Calculated properties

monoclinic Ag$_3$PuBr$_2$F$_6$ (No. 12) / r²SCAN / shortest Pu–F distance: 2.08 Å / shortest Ag–F distance: 2.51 Å / shortest Ag–Br distance: 2.57 Å
tetragonal Au$_2$PdSn (No. 119) / r²SCAN / mean imaginary part of the interband dielectric function from 800 to 2500 nm: 28
monoclinic Rb$_3$AcPu$_2$S$_6$ (No. 12) / r2SCAN+rVV10 / electron effective mass along a: 6.5 m₀ / b-axis electron effective mass: 8.2 m₀
rhombohedral GdAg$_3$Te$_3$ (No. 148) / r2SCAN+rVV10 / average volume per atom: 27.3 Å³/atom
orthorhombic Li$_2$MnGeSe$_4$ (No. 31) / r²SCAN / spacing between the uppermost valence band and the next one of like spin: 0.00 eV
ZrHg (P4/mmm) / r²SCAN / average Bader charge of Zr: 1.24 e / average Bader charge of Hg: -1.24 e
monoclinic Zn$_4$SiS$_6$ (No. 9) / r²SCAN / 3d orbital population per Zn atom (occupied states): 10 / VBM-referenced center of mass of the occupied Zn 3d partial DOS: -6.16 eV / 3p orbital population per Si atom (occupied states): 2.3 / 3p orbital population per S atom (occupied states): 5.0 / VBM-referenced center of mass of the occupied S 3p partial DOS: -2.51 eV
tetragonal Zr$_5$SnP$_2$ (No. 140) / r²SCAN / small-sphere absorption in water over the 400–700 nm range: 17 μm²/μm³ / small-sphere absorption in water over the 700–1350 nm range: 5.6 μm²/μm³
SrTcO3 (Pnma) / r²SCAN / mean Bader basin volume V$_{Bader}$ of Sr: 15.5 Å^3 / mean Bader basin volume V$_{Bader}$ of Tc: 10.2 Å^3 / mean Bader basin volume V$_{Bader}$ of O: 12.0 Å^3
tetragonal Y$_2$RuAg (No. 123) / r²SCAN / Y 4d projected DOS at the Fermi level (states/eV per Y atom): 0.53 / Ru 4d projected DOS at the Fermi level (states/eV per Ru atom): 0.36 / Ag 4d projected DOS at the Fermi level (states/eV per Ag atom): 0.045
cubic ZnMnCr$_4$Te$_8$ (No. 216) / r2SCAN+rVV10 / calculated V(∂E$_g$^dir/∂V): -1.65 eV / logarithmic derivative of the magnetic moment with respect to volume: 0.45 / bulk modulus under hydrostatic loading: 59.1 GPa
CaPdGe (P-62m) / r²SCAN / Drude plasma energy ħΩ_p: 4.08 eV / Fermi velocity v$_F$ (rms): 5.58 ×10⁵ m/s / bulk resistivity × electron mean free path: 18.3 ×10⁻¹⁶ Ω m² / minimum plasma energy ħω_p: 3.61 eV / maximum plasma frequency: 4.30 eV / figure of merit ρλ along the optimal transport axis: 17.5 ×10⁻¹⁶ Ω m²
monoclinic FeNbO$_4$ (No. 13) / r2SCAN+U / E$_f$: -2.48 eV atom⁻¹
La3Au9Sn2 (Immm) / r²SCAN / lightness in the CIE L*a*b* color space: 82 / CIELAB a* (+ red, − green): 0.00 / CIE 1976 b* coordinate: 11 / colour coordinate C* (CIELAB): 11
hexagonal Dy$_3$NiGaS$_7$ (No. 173) / r2SCAN shifted to the HSE06 gap / n$_o$(589 nm): 2.60 / index of refraction for c-polarized light (589 nm): 2.68
Na3Pt10Si5 (R32) / r²SCAN / bulk modulus K: 146 GPa
monoclinic KSF$_5$ (No. 9) / r2SCAN shifted to the HSE06 gap / RI (long-wavelength limit): 1.48 / high-frequency relative permittivity: 2.20 / real part of the complex refractive index at 589 nm: 1.50 / birefringence in the long-wavelength limit: 0.130 / Δn(589 nm): 0.137 / Abbe number: 58
MgPdCuIn (F-43m) / r²SCAN / spectral reflectance R(λ) at 450 nm: 46 % / spectral reflectance R(λ) at 550 nm: 23 % / spectral reflectance R(λ) at 633 nm: 80 % / spectral reflectance R(λ) at 650 nm: 85 %
Ag3BiO4 (P-43n) / HSE / calculated band-gap energy (incl. SOC): 0.00 eV
CoInSn3 (C2/m) / r²SCAN / electronic density of states N(E$_F$) with SO coupling: 0.41 per eV per atom
SnSbF5 (Cc) / r²SCAN / dE_g/dP: 165 meV/GPa / calculated change in band gap per unit volumetric strain: -1.98 eV / bulk modulus under hydrostatic loading: 12.0 GPa
triclinic C$_{15}$H$_{14}$ClCuN$_3$O$_6$ (No. 2) / r2SCAN+rVV10 / E$_f$: -0.21 eV atom⁻¹
tetragonal Rh$_3$Pt$_{12}$Zn (No. 123) / r²SCAN / mean Bader basin volume V$_{Bader}$ of Rh: 13.4 Å^3 / mean Bader basin volume V$_{Bader}$ of Pt: 15.7 Å^3 / mean Bader basin volume V$_{Bader}$ of Zn: 9.7 Å^3
TaNiRhCu (I-4m2) / r²SCAN / E$_f$: -0.36 eV atom⁻¹
MgCoPdO4 (Imma) / r2SCAN+U / E$_{hull}$: 70 meV/atom / calculated density: 5.43 g/cm^3
orthorhombic Fe$_3$Rh$_5$ (No. 65) / r²SCAN / magnetization M: 1.65 μ_B/atom
triclinic C$_{22}$H$_{28}$K$_2$O$_{14}$ (No. 2) / r2SCAN+rVV10 / shortest H–O distance: 0.97 Å / shortest H–C distance: 1.08 Å / shortest C–O distance: 1.23 Å / d$_{NN}$(C–C): 1.38 Å / shortest K–O distance: 2.68 Å
AsBrHg₂ (Pmma) / r2SCAN+rVV10 / in-plane electron effective mass: 0.084 m₀ / density-of-states mass of conduction electrons: 0.15 m₀ / effective density of states in the conduction band at room temperature: 1.4e+18 per cm³ / spacing of the two lowest CBs: 0.89 eV / hole eff. mass: 0.47 m₀ / in-plane hole effective mass m*$_h$,∥: 0.33 m₀
rhombohedral CaReBr$_6$ (No. 148) / r2SCAN+rVV10 / mean Bader basin volume V$_{Bader}$ of Ca: 14.1 Å^3 / mean Bader basin volume V$_{Bader}$ of Re: 15.0 Å^3 / mean Bader basin volume V$_{Bader}$ of Br: 33.9 Å^3
Y2MgP (R-3m) / r2SCAN+rVV10 / small-sphere absorption in water over the 400–700 nm range: 18 μm²/μm³ / small-sphere absorption in water over the 700–1350 nm range: 13 μm²/μm³
MnP-type NiSi / r²SCAN / unscreened free-carrier plasma energy ħω_p: 5.41 eV / lowest principal unscreened plasma frequency: 4.96 eV / lowest-energy plasmon: 20.93 eV / percentage of solar radiation absorbed by an opaque slab: 47 % / visible transmittance T$_{vis}$ at a film thickness of 10 nm: 22 % / hyperbolic bandwidth: 0.00 eV [experiment: plasma energy 3.8 eV (Drude fit to optical constants)]
monoclinic Ag$_4$Zn$_2$F$_9$ (No. 15) / r²SCAN / Drude plasma energy ħΩ_p: 0.53 eV / Fermi velocity v$_F$ (rms): 0.52 ×10⁵ m/s / bulk resistivity × electron mean free path: 103 ×10⁻¹⁶ Ω m² / minimum plasma energy ħω_p: 0.27 eV / maximum plasma frequency: 0.73 eV / figure of merit ρλ along the optimal transport axis: 57.5 ×10⁻¹⁶ Ω m²